First-principles data

Crystal, Symmetry, System, Theory, V/N [Å³/atom], experiment
In3 Pd3 Pt3 Sc1 Zr2, Imm2, -, r²SCAN, 18, -
Cu1 Ga1 Ni2, P4/mmm, -, HSE12s, 11, -
Nb1 O5 V1, P21/m, -, rVV10, 12, -
La2 O3 Y1, P-3m1, -, HSE, 16, -
K1 Lu1 S2, R-3m, -, WC, 24, "volume 24.61 Å³/atom (301 K, diffraction)"
Mg1 O1 Y3, Pm-3m, -, GGA-PBEsol, 22, -
L21 TaFe2Al, -, at 16 GPa, DFT-LDA, 11, -
Ni1 Ru1 Sc1 Sn1, F-43m, -, PET-OMat-S (machine-learned potential), 16, -
Ga4Al2BP7, R3m, -, GFN1-xTB (tight binding), 21, -
Hf1 Ir2 Sc2, P-3m1, -, r²SCAN, 20, -
hexagonal CdS, -, at 3 GPa, Stillinger-Weber (force field), 24, CdS (P63mc) at ambient pressure: volume 25.12 Å³/atom (diffraction)
CuAu-type NbIr, -, +0.8% biaxial strain in the (110) plane, GGA-PBEsol, 16, unstrained NbIr (P4/mmm): volume 15.66 Å³/atom (diffraction)